The (001) surface of Ge (space group P43212) (7.0 Å film, hydrogen-capped) was studied in DFT-PBEsol, where its computed smallest direct gap equals 1.583 eV.
monoclinic WMo2S6 (space group Cm) was studied in DFT-PBEsol, where its computed smallest direct gap equals 1.224 eV.
the (010) orthorhombic MgZn2O3 surface (space group Imm2) (4.8 Å thin film) was studied in HSE06@PBE, where its computed smallest direct gap equals 3.929 eV. Measurements on MgZn2O3 (alloy, P63mc) find a band gap of 3.99 eV (film, optical transmission).
trigonal InAlN2 (space group P3m1) was studied in PBE0@PBE, where its computed smallest direct gap equals 2.542 eV. Measurements on Al0.5In0.5N (alloy, wurtzite, P63mc) find an optical gap of 2.56 eV (film, sputtered on sapphire, degenerate n-type 10^20-10^21 cm-3, Burstein-Moss shifted).
Within DFT-PBEsol, a (001) film of CdO (about 12 Å thick, with Sr for the outermost Cd) is found to have a computed smallest direct gap of 0.874 eV.
hexagonal InS (space group P6_3/mmc) was studied in r2SCAN+D3(BJ), where its computed smallest direct gap equals 1.188 eV. Experimentally, InS (orthorhombic, Pnnm) has a smallest direct gap of 2.58 eV (single crystal, 10 K, optical absorption).
The (110) surface of zinc-blende GaP (space group F-43m) (13.5 Å film) was studied in DFT-PBE, where its computed smallest direct gap equals 1.732 eV. In the lab, bulk GaP (F-43m) shows a smallest direct gap of 2.77 eV (298 K, spectroscopic ellipsometry).
Within DFT-PBE, the (10-10) hexagonal LiBaBi surface (space group P-62m) (21.8 Å thin film) is found to have a computed smallest direct gap of 0.467 eV.
Within rev-vdW-DF2, the (100) surface of TiSnO4 (space group Cmmm) (10.0 Å film) is found to have a computed smallest direct gap of 0.965 eV.
cubic CaF2 (space group Fm-3m) was studied in DFT-PBE, where its computed smallest direct gap equals 7.356 eV. Measurements on it find a smallest direct gap of 12.1 eV (far-UV reflectance).
the (001) tetragonal LiInO2 surface (space group I4_1/amd) (7.0 Å thin film) was studied in DFT-PBE, where its computed smallest direct gap equals 1.562 eV.
The (001) surface of Ir2SbAsS2 (space group P21) (5.9 Å film) was studied in PBE0@PBE, where its computed smallest direct gap equals 1.635 eV.
the (100) orthorhombic GeSiO4 surface (space group Pmn2_1) (5.6 Å thin film) was studied in HSE06@PBE, where its computed smallest direct gap equals 4.694 eV.
the (001) cristobalite SiO2 surface (space group P4_12_12) (8.6 Å thin film) was studied in hybrid DFT (HSE06), where its computed smallest direct gap equals 5.495 eV. Experimentally, bulk SiO2 (P42/mnm) has an optical gap of 8.75 eV (single crystal, 290 K, optical absorption threshold).
A 2D form of trigonal InGaSe2 (space group P-3m1) (3-layer-thick film) was studied in HSE06@PBE, where its computed smallest direct gap equals 1.512 eV.
The (11-20) surface of Pb2CGe (space group R3m) (4.1 Å film) was studied in DFT-PBEsol, where its computed smallest direct gap equals 0.498 eV.